First-principles data

formula & space group & case & theory & remark & E$_{vac}$ − E$_{VBM}$ [eV] & measured \\
\hline
TlBiSeTe & R3m & (11-20) surface, 8.7 Å film & PBE+D3(BJ) & - & 4.49 & - \\
ScAlN$_{2}$ & #8 & (010) slab, 15.2 Å film & PBEsol & - & 4.27 & - \\
Ge$_{2}$SSe & - & ultrathin sheet & PBE & - & 4.36 & - \\
skippenite (Bi$_{2}$Se$_{2}$Te) & #166 & ultrathin sheet, 3 layers & vdW-DF-cx & - & 5.68 & - \\
InAlSb$_{2}$ & #156 & (11$\bar{2}$0) slab, 11.2 Å film & PBEsol & - & 4.81 & - \\
1T-tin diselenide & #164 & ultrathin sheet, 1 layer & PBE+D3 & - & 5.96 & - \\
Mg$_{2}$SnZn$_{3}$S$_{3}$Se$_{3}$ & #157 & (10$\bar{1}$0) slab, 18.1 Å film & PBE & - & 4.82 & - \\
SiSn & Cm & (010) surface, 6.3 Å film, hydrogen-capped & PBEsol & - & 4.67 & - \\
Cu2O & Pn-3m & (111) surface, 9.8 Å film & PBE & - & 4.76 & ionisation energy 5.62 eV (cuprite, simple cubic, (111) face, 300 K, photoemission with 6 eV laser light) \\
ZrSiO4 & I41/amd & (110) surface, 9.4 Å film & PBE & - & 7.80 & - \\
PbSnS$_{2}$ & #12 & (100) slab, 20.6 Å film & PBE & - & 4.34 & - \\
Mg4ZnO5 & - & (100) film, about 13 Å thick ({211} on the underlying cubic axes), with Sn for the outermost Mg & PBE+D3(BJ) & - & 5.15 & - \\
WMoS2Se2 & Cm & sheet, 1 layer & PBE+D3(BJ) & - & 5.43 & - \\
In$_{2}$AlAs$_{2}$Sb & #44 & (100) slab, 6.5 Å film & SCAN & - & 5.05 & - \\
W$_{2}$MoS$_{3}$Se$_{3}$ & - & ultrathin sheet & LDA & doubtful & 5.55 & - \\
alpha-SnO & P4/nmm & sheet, 1 layer & rev-vdW-DF2 & - & 5.60 & SnO (P4/nmm): ionisation energy 4.65 eV (film, p-type, measured in air, photoelectron spectroscopy in air) \\